DFT results

r2SCAN meta-GGA predicts that InAlMoO₆ in P4₂nm, No. 102 has a volume of 10.8 Å³/atom.

r2SCAN meta-GGA predicts that BaPt₄Au₈ in I4/mmm, No. 139 has a volume of 18.8 Å³/atom.

r2SCAN meta-GGA predicts that Mg₃AgSn₂ in P4/mmm, No. 123 has a volume of 21.7 Å³/atom.

r2SCAN meta-GGA predicts that HfRhPtAu in I4̄m2, No. 119 has a volume of 16.4 Å³/atom.

r2SCAN meta-GGA gives BaLa₂(Te₃O₈)(TeO₃)₂ in C2/c, No. 15 a volume of 16.7 Å³/atom.

r2SCAN meta-GGA gives Sr2Ir3In5 in Cmc21 a volume of 22.6 Å³/atom.

r2SCAN meta-GGA gives V₃W₆Mo₂ in C2/m, No. 12 a volume of 15.1 Å³/atom.

r2SCAN+U predicts that Na3CoGa3O8 in R-3m has a volume of 10.7 Å³/atom.

r2SCAN meta-GGA gives Ca₅ScIn₆ in Immm, No. 71 a volume of 27.1 Å³/atom.

r2SCAN meta-GGA gives Na₃PuO₄ in Cmmm, No. 65 a volume of 13.3 Å³/atom. As measured, Na3PuO4 (Fmmm) has a volume of 13.32 Å³/atom (298 K, diffraction).

r2SCAN+rVV10 predicts that VTeSe in P1̄, No. 2 has a volume of 23.5 Å³/atom.

r2SCAN meta-GGA gives ScHf2AgN in P4/mmm a volume of 17.0 Å³/atom.

r2SCAN+U gives calcium manganite (CaMnO₃) in Cmcm, No. 63 a volume of 10.3 Å³/atom.

r2SCAN meta-GGA gives NaPrCr₂O₈ in I4̄m2, No. 119 a volume of 14.3 Å³/atom.

r2SCAN+U predicts that Nb2MoO6 in C2/m has a volume of 10.9 Å³/atom.

r2SCAN meta-GGA predicts that Sc₄HfPd₅ in P4/mmm, No. 123 has a volume of 18.0 Å³/atom.